r2SCAN predicts that NbVN2 (P-6) has a density of states N(E) averaged over approximately E_F ± 0.4 eV of 0.168 states/eV per atom.

r2SCAN gives TiRu (P4/mmm) a density of states N(E) averaged over approximately E_F ± 0.4 eV of 0.250 states/eV per atom, a direction-averaged ω_p of 4.698 eV, a ħω_p,ab of 4.705 eV, a c-axis unscreened plasma energy of 4.684 eV, a direction-averaged resistivity scaling figure of merit (ρ_0λ) of 16.60 10⁻¹⁶ Ω m² and a resistivity–mean free path product in the basal plane of 16.54 10⁻¹⁶ Ω m².

r²SCAN+rVV10 gives HfTaNbC3 (P-3m1, No. 164) a density of states N(E) averaged over approximately E_F ± 0.4 eV of 0.289 states/eV per atom.

r2SCAN predicts that Ga2SbS (C2/m, No. 12) has a density of states N(E) averaged over approximately E_F ± 0.4 eV of 0.351 states/eV per atom and a Γ-point frequency of the computational cell's topmost phonon branch of 190.2 cm-1.

r²SCAN+SOC gives Zr4In (I4/m, No. 87) a density of states N(E) averaged over approximately E_F ± 0.4 eV of 1.070 states/eV per atom.

r2SCAN gives Ni3Pb (I4/mmm) a density of states N(E) averaged over approximately E_F ± 0.4 eV of 0.957 states/eV per atom and a Γ-point frequency of the computational cell's topmost phonon branch of 240.8 cm-1.

r2SCAN gives Zr3CuAu2Ga3Sn3 (P-1, No. 2) ((010) in-plane biaxial strain of -1%) a density of states N(E) averaged over approximately E_F ± 0.4 eV of 0.381 states/eV per atom, a strain-induced change in total energy of 1.830 meV per atom and a direction-averaged in-plane stress σ_ip (positive for tension) of -1.636 GPa.

LDA gives MgHfAs2 (C2/m, No. 12) a density of states N(E) averaged over approximately E_F ± 0.4 eV of 0.198 states/eV per atom.

PBEsol gives TaCu3 (P4/mmm, No. 123) a density of states N(E) averaged over approximately E_F ± 0.4 eV of 1.348 states/eV per atom and a Γ-point frequency of the computational cell's topmost phonon branch of 182.0 cm-1.

LDA predicts that AuSe (C2/m, No. 12) (remark: doubtful: it relaxed to a cell whose proportions differ from the given one's by over 8%) has a density of states N(E) averaged over approximately E_F ± 0.4 eV of 0.232 states/eV per atom.

r2SCAN gives FeNiAs (P-62m) (remark: not the ground state) a density of states N(E) averaged over approximately E_F ± 0.4 eV of 0.598 states/eV per atom, a spin polarization near the Fermi level of -27.45 % and a maximum local spin moment of 2.893 Bohr magnetons.

When TiB2 (P6/mmm) is measured, the shear modulus is 259 GPa (ceramic, extrapolated to zero porosity), the Young's modulus is 550 GPa (ceramic, sintered), the C11 is 654.4 GPa (single crystal, 300 K), the C12 is 48.98 GPa (single crystal, 300 K) and the C13 is 99 GPa (hexagonal). r2SCAN gives AlB2-type TiB2 (P6/mmm, No. 191) a density of states N(E) averaged over approximately E_F ± 0.4 eV of 0.128 states/eV per atom, a G_H of 267.2 GPa, an E_Hill of 597.0 GPa, a stiffness matrix element C11 of 678.7 GPa, a stiffness matrix element C12 of 66.77 GPa and a stiffness matrix element C13 of 101.2 GPa.

HSEsol gives Sc4Au6LiCu (I4mm, No. 107) a density of states N(E) averaged over approximately E_F ± 0.4 eV of 0.271 states/eV per atom.

SG4 predicts that FrRbS4 (C2/m, No. 12) has a density of states N(E) averaged over approximately E_F ± 0.4 eV of 0.526 states/eV per atom.

WC gives WNb4 (P-1) a density of states N(E) averaged over approximately E_F ± 0.4 eV of 1.152 states/eV per atom.

HSEsol predicts that Ru3Rh (Pm-3m, No. 221) has a density of states N(E) averaged over approximately E_F ± 0.4 eV of 0.732 states/eV per atom.